When the (100) surface of Si2CGe [Pmn21] (8.4 Å film) is calculated with PBE, the mean distance to the nearest neighbour is 2.003 Å, the distance between the film's outermost nuclei is 8.172 Å and the shortest distance between two atoms is 1.789 Å.

When tetragonal ZnSnSb2 (110) [#122] (film thickness 4.5 Å) is calculated with rev-vdW-DF2 (remark: doubtful: it includes the strain energy of another functional's geometry), the surface energy is 0.48 J/m².

We ran PBEsol on cubic MgCd3O4 [#221] and found that its volume is 12.4 Å³ per atom.

When orthorhombic TiGeO4 [#65] is calculated with r2SCAN, the hole mass (harmonic mean over directions) is 1.666 m_e.

When the (0001) surface of In3Sr [P63/mmc] (10.0 Å film) is calculated with PBE (remark: doubtful), the density of states within about 0.2 eV of the Fermi level is 0.535 states/eV per atom.

When zinc-blende GaSb [F-43m] is calculated with optB88-vdW, the volume is 30.4 Å³ per atom.

We ran PBE on the neutral In self-interstitial in monoclinic ScInSi2O7 [#5] (33-atom supercell) and found that its net spin moment of the cell is 1 μB and its largest spin moment on one atom is 0.170 μB.

When a P-on-S substitution (site 4 of 5) in monoclinic ZnS [#8] (on 1 of 15 sublattice sites) is calculated with PET-OMat-S (machine-learned potential), the substitution energy is 2.10 eV.

When hexagonal NaHg2 (10-10) [#191] (film thickness 4.5 Å) is calculated with LDA (remark: doubtful), the density of states within about 0.2 eV of the Fermi level is 0.290 states/eV per atom.

When orthorhombic Y2AlSi2 (100) [#71] (film thickness 6.1 Å) is calculated with LDA, the work function is 3.87 eV.

We ran LDA on a sheet of BiVS2Se2 [Pm] (1 layer) and found that its work function is 5.70 eV.

When a neutral F vacancy in perovskite KMgF3 [Pm-3m] (40-atom cell, from the pure elements) is calculated with r²SCAN+rVV10, the formation energy is 7.33 eV.

We ran MACE-MPA-0 (machine-learned potential) on ZnCdTiSnO6 [R3] and found that its volume is 12.7 Å³ per atom.

We ran r2SCAN on a neutral In-on-Ag antisite (site 2 of 4) in tetragonal AuAg9In2 [#123] (24-atom supercell) (remark: doubtful) and found that its density of states within about 0.4 eV of the Fermi level is 0.277 states/eV per atom.

We ran PBEsol on rhombohedral CdHgSTe (11-20) [#160] (film thickness 4.4 Å) and found that its calculated smallest direct gap is 1.577 eV.

Measurements on Al3GaO6 (alloy, R-3c) find a band gap of 7.88 eV (film, XPS energy-loss onset). When rhombohedral Al3GaO6 [#146] is calculated with PBE, the calculated band gap is 4.88 eV.

In experiments on TaC (Fm-3m), the formation enthalpy is -144.1 kJ/mol (298 K). When rock-salt TaC [Fm-3m] is calculated with RPBE, the formation energy is -0.64 eV per atom.

When 4H-Ge (0001) [#194] (d_slab = 13.3 Å, hydrogen termination) is calculated with PW91, the ionization energy is 4.45 eV.

We ran PET-OMat-S (machine-learned potential) on the (10-10) surface of SnGe [P63/mmc] (10.1 Å film) and found that its surface energy is 0.29 J/m².

When a Pb-on-Sn substitution in C15b Laves phase MgCu4Sn (on 1 of 4 sublattice sites) is calculated with PET-OMAD-S (machine-learned potential), the substitution energy is 0.78 eV.

We ran LDA on a two-dimensional crystal of trigonal AgSb2AlSe5 [#156] (layer count 1) (remark: doubtful: it includes the strain energy of another functional's geometry) and found that its formation energy is -0.28 eV per atom.

When FeSi-type OsSi (001) (film thickness 7.1 Å) is calculated with r2SCAN, the work function is 4.89 eV.

When a neutral Mo-on-S antisite in trigonal WMoSSe3 [#156] (24-atom cell, chemical potentials of the pure elements) is calculated with rev-vdW-DF2, the formation energy is 5.46 eV.

When rhombohedral Pb4S3Se [#166] is calculated with PBE, the formation energy is -0.55 eV per atom.